Simulation summary

Task: estimate the HSE06 result for Ca₄PbTe₅ [I4/mmm] (under an applied pressure of 0.5 GPa).
Answer: calculated electronic band gap 1.7 eV

Q: What does HSE06 give for CsCl-type KH [Pm-3m] (-2.4% biaxial strain in the (001) plane)?
A: The calculated electronic band gap is 3.2 eV.

Task: estimate the BEEF-vdW result for C₃NbVW [Cm].
Answer: calculated electronic band gap 0.0 eV

Q: What does HSE06 give for Bi₃SSe₂Te₃Tl₃ [Cm]?
A: The calculated electronic band gap is 0.9 eV.

Q: What does PBEsol give for ordered Ge₀.₅Si₀.₅O₂ [C222₁] (remark: doubtful: two programs disagree under PBEsol)?
A: The calculated electronic band gap is 4.3 eV.

Q: What does r²SCAN give for Pb₂S₃SeSn₂ [Cm]?
A: The calculated electronic band gap is 0.5 eV.

Q: What does r²SCAN give for Cl₆NaRbSr₂ [R3]?
A: The calculated electronic band gap is 5.9 eV.

Task: estimate the PBEsol result for orthorhombic Ni₃Ta.
Answer: calculated electronic band gap 0.0 eV

Task: estimate the GW (G0W0@HSE06) result for ordered In₀.₅Al₀.₅P [R3m] (ε_biax = +3% in the (11-20) plane, all other strains zero).
Answer: calculated electronic band gap 1.9 eV
Experiment gives In0.5Al0.5P (zincblende random alloy, F-43m) a smallest direct gap of 2.6 eV (film, low-temperature optical absorption).

Q: What does r2SCAN+rVV10 give for AgCu₄Pt₄Ti [Pmmm]?
A: The calculated electronic band gap is 0.0 eV.

Task: estimate the LDA result for FeSi [Pm-3m] (at 3 GPa).
Answer: calculated electronic band gap 0.0 eV
Experimentally, FeSi (cubic B20, P213) at ambient pressure has a band gap of 0.07 eV (single crystal, infrared reflectivity).

Q: What does r²SCAN give for Cs₂F₄V [I4/mmm]?
A: The calculated electronic band gap is 2.3 eV.

Task: estimate the TASK result for YPdAs [Pnma].
Answer: calculated electronic band gap 0.0 eV

Task: estimate the WC result for Cd₂PbRb₂Se₄ [C2/m] ([010] axis strained by +3%, remaining dimensions unchanged).
Answer: calculated electronic band gap 1.2 eV

Q: What does r²SCAN give for Au₃PtSr₂ [R-3m]?
A: The calculated electronic band gap is 0.0 eV.

Q: What does HSE06 give for Ti2PtCuAl2 [P-6m2]?
A: The calculated electronic band gap is 0.0 eV.

Q: What does DD-RSH-CAM give for Br₅IRb₂Zr [I4mm]?
A: The calculated electronic band gap is 4.9 eV.

Q: What does PBEsol give for Li₃PSSe₃ [Cm]?
A: The calculated electronic band gap is 2.0 eV.

Q: What does PBEsol give for TaAs [P-62m]?
A: The calculated electronic band gap is 0.0 eV.

Task: estimate the rVV10 result for Zn6Te5S [Cm] (+1% biaxial strain in the (001) plane).
Answer: calculated electronic band gap 0.3 eV

Task: estimate the r2SCANh result for Au₃BiKNa₂Sb [R3m].
Answer: calculated electronic band gap 0.6 eV

Q: What does LDA give for AsCd₄CsP₂ [P4/mmm]?
A: The calculated electronic band gap is 0.3 eV.

Q: What does GW (G0W0@r2SCAN) give for hollandite TiO2 [I4/m]?
A: The calculated electronic band gap is 4.3 eV.
In experiments on TiO2 (anatase, I41/amd), the band gap is 3.2 eV (bulk value).

Task: estimate the HSEsol result for Au₄Nb [I4/m].
Answer: calculated electronic band gap 0.0 eV